DFT results

With PBEsol, we obtain for Mn2CoNi (space group Pmmm) (-1% biaxial strain in the (001) plane) a volume of 10 Å³ per atom.
Calculations on cubic Ga4P3N (space group P-43m) with PBEsol yield a volume of 18 Å³ per atom.
Calculations on orthorhombic CaFeB3O7 (space group Cmme) with PBE+U yield a volume of 9 Å³ per atom.
Calculations on monoclinic Mg3ZnS4 (space group Cm) with LDA yield a volume of 21 Å³ per atom.
Calculations on cubic Cs2AgAuCl6 (space group Fm-3m) with PBEsol yield a volume of 26 Å³ per atom. As measured, Cs2AgAuCl6 (Fm-3m) has a volume of 28.53 Å³/atom (diffraction).
With PBE, we obtain for monoclinic Ni3Sn2Bi2 (space group Cm) (pressurized to 6 GPa) a volume of 19 Å³ per atom.
With LDA, we obtain for hexagonal BP (space group P-6m2) a volume of 15 Å³ per atom. As measured, BP (F-43m) has a volume of 11.77 Å³/atom (diffraction).
With PET-OMat-S (machine-learned potential), we obtain for rhombohedral Li2Sn2C3 (space group R3m) (pressurized to 6 GPa) a volume of 13 Å³ per atom.
With GFN1-xTB (tight binding), we obtain for monoclinic In2GaAl2P5 (space group Cm) a volume of 23 Å³ per atom.
With RPBE, we obtain for trigonal InGaAs2 (space group P3m1) a volume of 28 Å³ per atom.
With PBEsol, we obtain for cubic Ni3Ga (space group Pm-3m) a volume of 11 Å³ per atom.
Calculations on NaFeN (space group P63mc) (-0.5% biaxial strain in the (10-10) plane) with PET-OMat-S+D3(BJ) (machine-learned potential) yield a volume of 12 Å³ per atom.